First-principles data

AM05 gives CaAuP (Amm2) a DOS within ~0.4 eV of EF of 0.250 states/eV per atom.
LDA gives TiGe2 (I4/mmm) (remark: without LO-TO splitting) a highest-frequency Γ mode without LO–TO splitting of 204 cm⁻¹.
GGA-PBEsol predicts that SnHfO3 (Pm-3m) has a harmonic average of the effective mass of holes over crystal directions of 0.379 m₀, a shear modulus (VRH average) of 84.49 GPa, a Young's modulus E in the Hill approximation of 218.7 GPa, a highest Γ-point phonon frequency of the simulation cell of 583.7 cm⁻¹, a Poisson's ratio νH in the Hill approximation of 0.294 and a polycrystalline longitudinal sound velocity of 5.913 km s⁻¹.
r²SCAN+D3(BJ) predicts that Sb2SSe2 (C2/m) has a lattice parameter along the a axis of 6.894 angstrom, a length of lattice vector b of 3.978 angstrom, a unit-cell parameter c of 9.787 angstrom, a ρ of 5.519 g/cc, an average distance from each atom to its closest neighbor of 2.800 angstrom and a mean Sb–neighbor distance (6 nearest neighbors) of 2.835 angstrom.
As measured, unstrained SiC (3-layer polytype, F-43m) has a highest zone-centre phonon of 795 cm⁻¹ (Raman). Tersoff (force field) predicts that 4H-SiC (P63mc) (+4.5% shear strain between [0001] and [1-100]) (remark: without LO-TO splitting) has a highest-frequency Γ mode without LO–TO splitting of 995 cm⁻¹.
PET-OMat-S (machine-learned potential) gives GaB2N2P (I-4m2) a V/N of 9.7 Å³ per atom.
rVV10 predicts that GeH3Cl (Cmc21) has a lowest zone-centre optic mode frequency (negative when imaginary) of 52.40 cm⁻¹.
HSE predicts that Ti3Zn (Pm-3n) has a shear modulus (VRH average) of 76.98 GPa, a Young's modulus E in the Hill approximation of 190.6 GPa, a c11 of 244.0 GPa, a c12 of 59.78 GPa, a c44 of 68.28 GPa and a Poisson's ratio νH in the Hill approximation of 0.238.
HSE gives CGe6Si (P3m1) a computed energy band gap of 0.00 eV.
PET-MAD-S 1.6 (machine-learned potential) predicts that Ba3SeTe2 (P-3m1) has a direction-averaged lattice contribution to the thermal conductivity at room temperature of 3.913 W/mK, a 300 K lattice thermal conductivity (LTC) transverse to the c axis of 3.883 W/mK, a c-axis component of the lattice thermal conductivity tensor at room temperature of 3.971 W/mK and a κl,avg (300 K, no isotope scattering) of 3.974 W/mK.
LDA (VWN) predicts that Y4CNS2 (P2/m) has a DOS within ~0.2 eV of EF of 0.224 states/eV per atom.
r²SCAN gives Sr4YSc7O16 (Pm) (at 4 GPa) a static k value of 17.4.
HSE06+D3(BJ) predicts that Hf3S2Se3Te (P3m1) (-0.8% equibiaxial strain in (0001)) has a DOS within ~0.2 eV of EF of 0.141 states/eV per atom, an energy relative to the unstrained structure of 1.490 meV atom⁻¹ and an average in-plane stress (tensile positive) of -1.225 GPa.
r²SCAN gives In4BAsP2Sb2 (Cm) a ρ of 5.392 g/cc, an average distance from each atom to its closest neighbor of 2.410 angstrom, a lattice parameter along the a axis of 13.93 angstrom, a length of lattice vector b of 4.177 angstrom, a unit-cell parameter c of 10.24 angstrom and a lattice angle β of the conventional cell of 118.4 degrees.
GGA-PBEsol gives AlGaNP (P1) ([100] axis strained uniaxially by +1.5%) a V/N of 15.3 Å³ per atom.
WC predicts that Hf4Nb4Ni3Pd (I4mm) has a DOS within ~0.4 eV of EF of 0.815 states/eV per atom.